First-principles data

## AuCaSr2 [P4mm]
MS-B86bl results
volume: 38.9 Å³/atom

## GeSn5C2 [R3m]
DFT (r2SCAN) results
theoretical band gap: 0.00 eV

## C6PbSi5 [Pmm2]
GFN1-xTB (tight binding) results
mean electron effective mass: 0.40 m_e

## Cu2LaSc [P4/mmm], constrained to the LaScZn2 lattice
hybrid DFT (HSE06) results
remark: without LO-TO splitting
highest zone-center phonon frequency: 164 cm-1

## TaTiW2 [Imm2]
hybrid DFT (HSE06) results
theoretical band gap: 0.00 eV

## Ag2CO3 [P2_1/m], (010)-plane biaxial strain: +0.75%
DFT (r2SCAN) results
lattice constant a: 3.204 Å
lattice constant b: 9.583 Å
lattice constant c: 4.940 Å
density: 6.050 g/cm³
mean distance to the nearest neighbour: 1.598 Å
shortest distance from O to its first shell of neighbours: 1.283 Å
expt.: Ag2CO3 (P21/m): a = 4.852, b = 9.549, c = 3.254 Å (295 K, synchrotron X-ray powder diffraction, on the paper's own axes); unstrained Ag2CO3 (P21/m): density = 6077 kg/m³ (298 K)

## AgAlCd2O4 [I-42m]
mBEEF results
formation energy: -1.65 eV/atom

## IrMoTa2 [P4/mmm]
PET-OMat-S (machine-learned potential) results
lowest optical phonon at the zone centre (negative if imaginary): 96.88 cm⁻¹

## CN4Zr2 [P-3m1]
MACE-MPA-0 (machine-learned potential) results
shear modulus (Hill average): 39.20 GPa
Young's modulus (Hill average): 106.6 GPa
elastic constant C11: 196.4 GPa
elastic constant C12: 115.3 GPa
elastic constant C13: 83.12 GPa
elastic constant C33: 187.1 GPa

## Ge13Sn [I-4m2]
DFT (r2SCAN) results
volume: 23.7 Å³/atom

## HfIrRuTl [F-43m], constrained to the HfRuIrAl lattice
DFT (r2SCAN) results
density of states within about 0.2 eV of the Fermi level: 0.119 states/eV per atom

## zinc-blende MgSe [F-43m], (001)-plane biaxial strain: +2.4%
DFT (PBEsol) results
lowest optical phonon at the zone centre (negative if imaginary): 258.0 cm⁻¹
mean lattice thermal conductivity at 300 K: 18.42 W/(m K)
lattice thermal conductivity across the c axis at 300 K: 18.63 W/(m K)
lattice thermal conductivity along the c axis at 300 K: 18.01 W/(m K)
mean lattice thermal conductivity at 300 K with a single isotope of each element: 19.74 W/(m K)

## TeSe3O [P1]
r2SCAN50 results
volume: 28.2 Å³/atom

## CuAgZnSiSTe3 [P1], +0.8% biaxial strain in the (001) plane
MACE-MPA-0 (machine-learned potential) results
energy relative to the unstrained cell: 0.497 meV/atom
mean in-plane stress, positive in tension: 0.370 GPa

## Al5As6In [P3m1]
DFT (PBEsol) results
theoretical smallest direct gap: 1.069 eV

## VAg4 [C2/m]
DFT (PBEsol) results
mean distance from the Ag site to its 12 nearest neighbours: 2.847 Å

## Zr5C2N3 [P-6m2]
PET-OMat-S (machine-learned potential) results
volume: 12.9 Å³/atom

## zinc-blende BP [F-43m], uniaxial strain ∥ [001]: -1.6%
hybrid DFT (HSE06) results
theoretical smallest direct gap: 4.168 eV
energy relative to the unstrained cell: 3.138 meV/atom
uniaxial stress, positive in tension: -5.403 GPa
expt.: BP (F-43m): smallest direct gap = 4.25 eV (film, photo- and electroreflectance)

## zinc-blende MgTe, (111)-plane biaxial strain: -3%
hybrid DFT (HSE06) results
theoretical band gap: 3.24 eV
expt.: unstrained MgTe (zincblende, F-43m): band gap = 3.4 eV (direct, low temperature)

## BiO4Sb [I4_1/a]
r2SCAN+D3(BJ) results
mean electronic relative permittivity: 5.346
long-wavelength refractive index (mean over directions): 2.312
birefringence (extraordinary less ordinary index): -0.035

## TiCo2Ga [I4/mmm]
DFT (r2SCAN) results
net magnetic moment: 0.25 μB/atom
expt.: TiCo2Ga (L2_1, Fm-3m): saturation moment per atom = 0.188 μB

## SrGeNb2O8 [C2/m]
rev-vdW-DF2 results
theoretical smallest direct gap: 3.861 eV

## CdCu2GeSSe2Te [Cm]
DFT (PBEsol) results
formation energy: -0.29 eV/atom

## Ta2TiMo9 [Immm]
DFT (PBEsol) results
density of states within about 0.4 eV of the Fermi level: 0.577 states/eV per atom
shear modulus (Hill average): 102.7 GPa
Young's modulus (Hill average): 271.6 GPa
highest zone-centre vibration of the computed cell: 291.5 cm⁻¹
energy of mixing from TaMo3 and TiMo3 in the Fm-3m structure: -3.191 meV/atom
Poisson's ratio (Hill average): 0.322